Computed values

We ran rev-vdW-DF2 on La2GeBr2 in R-3m and found that its density is 5.11 g/cm^3 and its E_compound − E_competing phases is -1 meV atom⁻¹.

When Cs2PdI3Cl3 in R3m is calculated with HSEsol, the calculated Eg (direct) is 1.40 eV, the density is 4.45 g/cm^3 and the E_compound − E_competing phases is 61 meV atom⁻¹.

When Zr8Mo4O15(O2)(PO4)8 in P1 is calculated with r2SCAN+U, the enthalpy of formation is -2.84 eV per atom.

We ran DFT-PBEsol on ytterbium aluminum silicide (Yb2AlSi2) in P4/mbm and found that its fully quasi-harmonic average linear thermal expansivity at 300 K using the PBEsol functional is 13.6 ppm/°C and its magnitude ratio of negative to positive mode contributions to the CTE at 300 K (PBEsol) is 0.0 %.

When lithium manganese beryllium phosphide (Li3Mn2BeP3) in Cm is calculated with DFT (r2SCAN), the volume is 15.8 Å3/atom.

When Ca2MnO2(OH)3 in P-1 is calculated with hybrid DFT (HSE06), the volume is 11.5 Å3/atom.

We ran DFT (r2SCAN) on sodium tetrafluoroaurate(III) (NaAuF4) in P4/mcc and found that its volume is 14.4 Å3/atom. Measurements on NaAuF4 (I4/mcm) find a volume of 13.90 Å³/atom (diffraction).

When intermetallic BaCaMg2 in P4/mmm is calculated with DFT (r2SCAN), the density is 2.58 g/cm^3, the E_compound − E_competing phases is 41 meV atom⁻¹, the cohesive energy is 1.94 eV per atom and the DOS at EF is 0.77 per eV per atom.

When cesium thallium hafnium oxide (CsTlHfO3) in Cmcm (gap: HSE06, wavelength: 589, thickness: 500) is calculated with an independent-particle absorption spectrum (r2SCAN, shifted to HSE06's gap), the νd is 25.6.

When Co3F8 in C2/m is calculated with r2SCAN+U, the enthalpy of formation is -2.17 eV per atom.

We ran DFT (r2SCAN) on calcium gadolinium zirconium nitride (CaGdZr3N5) in R3m and found that its enthalpy of formation is -1.86 eV per atom.

When intermetallic RuRh4Ga5 in R-3m is calculated with DFT (r2SCAN), the enthalpy of formation is -0.68 eV per atom.

When RbPF6 in P63mc is calculated with an optimally tuned hybrid (PBE-based), the short-range HFX fraction αSR (tuned) is 56.2 % and the WF spread Ω for the orbital used to tune the hybrid is 3.12 Å².

We ran r2SCAN+rVV10 on tetraboron carbide (B4C) in Cm and found that its enthalpy of formation is -0.13 eV per atom. When B4C (R-3m) is measured, the formation enthalpy is -17.1 kcal/mol, or -0.148 eV/atom (298 K).

When RbPtTl3 in Pm-3m is calculated with DFT (r2SCAN), the density is 9.18 g/cm^3, the cohesive energy is 2.62 eV per atom and the DOS at EF is 0.67 per eV per atom.

When chalcopyrite CuAlS2 in I-42d is calculated with HISS, the calculated Eg (HISS) is 3.63 eV and the calculated Eg^dir − Eg (HISS) is 0.00 eV. Experiment gives it a band gap of 3.49 eV (chalcopyrite, direct).

We ran hybrid DFT (HSE06) on LiYTeSe in R3m and found that its volume is 25.7 Å3/atom.

When calcium beryllium titanium nitride (Ca2Be2TiN4) in P21/m is calculated with DFT-PBE, the calculated Eg (direct) is 2.37 eV.

When intermetallic K3Pt4In2 in C2/c is calculated with DFT (r2SCAN), the volume is 21.8 Å3/atom.

When molybdenum beryllium boride (MoBeB) in Pnma is calculated with DFT (r2SCAN), the B0 is 254 GPa.

We ran DFT (r2SCAN) on beryllium aluminium oxide (BeAl2O4) in Fd-3m and found that its volume is 8.1 Å3/atom. In the lab, BeAl2O4 (Pnma) shows a volume of 8.14 Å³/atom (diffraction).

When Cu2SnS4 in I-4 is calculated with DFT (r2SCAN), the volume is 20.9 Å3/atom.

When Ba2TiOF6 in Cc is calculated with DFT-PBE, the density is 4.70 g/cm^3, the E_compound − E_competing phases is 11 meV atom⁻¹ and the cohesive energy is 5.59 eV per atom.

We ran hybrid DFT (HSE06) on cesium praseodymium mercury selenide (CsPrHgSe3) in Cmcm (remark: 4f levels left out) and found that its calculated band gap Eg is 2.24 eV.

We ran hybrid DFT (HSE06) on Cs7NaSi8 in Pa-3 and found that its calculated band gap Eg is 2.15 eV.

When rubidium uranium oxide (Rb3U4O12) in P4mm is calculated with r2SCAN+U, the calculated band gap Eg is 1.22 eV.

We ran DFT-PBE on La3Nb2N6 in I4/mmm and found that its enthalpy of formation is -1.32 eV per atom.

When Lu2ZnZrO6 in P21/c is calculated with hybrid DFT (HSE06), the calculated Eg (direct) is 6.00 eV, the density is 8.19 g/cm^3 and the E_compound − E_competing phases is 92 meV atom⁻¹.

When strontium manganese tungsten oxide (Sr2MnWO6) in P21/c is calculated with DFT-PBE, the volume is 13.1 Å3/atom. Experimentally, it has a volume of 12.92 Å³/atom (diffraction).

When sodium orthothiostannate (Na4SnS4) in P-421c is calculated with r2SCANh, the enthalpy of formation is -1.17 eV per atom.

We ran DFT (r2SCAN) on intermetallic EuAuAl in Pnma and found that its B0 is 71 GPa.

We ran DFT-PBE on sodium gallium selenide (NaGaSe2) in Pna21 and found that its total magnetic moment per atom is 0.00 Bohr magnetons per atom.